First-principles data

vanadium monoxide in R-3m, +0.5% uniaxial strain along [0001] by mBJ => net moment 0.00 μB per atom
Rb2KVF6 in Fm-3m by PBE => net moment 0.20 μB per atom
CoTlCrO4 in Imma by r2SCAN => net moment 0.00 μB per atom
ferrous chloride in C2/m, on the lattice of MnCl2 by rev-vdW-DF2 => net moment 0.00 μB per atom [measured: unstrained FeCl2 (R-3m): saturation moment per atom = 1.467 μB (single crystal, in a saturating field, 4.2 K, saturation magnetisation above the metamagnetic transition)]
Ba2 Cu1 S3 in P-6, at 6 GPa by PBE => net moment 0.15 μB per atom
MgFeCr4O8 in Imm2, +0.75% uniaxial strain along [100] by r2SCAN => net moment 0.29 μB per atom
Al1 Co1 Ni1 Pt1 in Pmmm by WC => net moment 0.42 μB per atom
La2 Ni1 O6 Ti1 in Fm-3m by LDA => net moment 0.20 μB per atom
Li1 Te4 Ti2 in Fd-3m by TPSS => net moment 0.14 μB per atom
MnSnF4 in C2/c by PBE+U => net moment 0.00 μB per atom
Li2Cr6AgO12 in P-3 by PBE+U => net moment 0.71 μB per atom
H2FeO2, sheet, -0.5% biaxial strain in its plane by LDA => net moment 0.80 μB per atom